* body-centered cubic V: r²SCAN+rVV10 volume 13 Å³/atom; vs expt.: volume 13.86 Å³/atom (diffraction)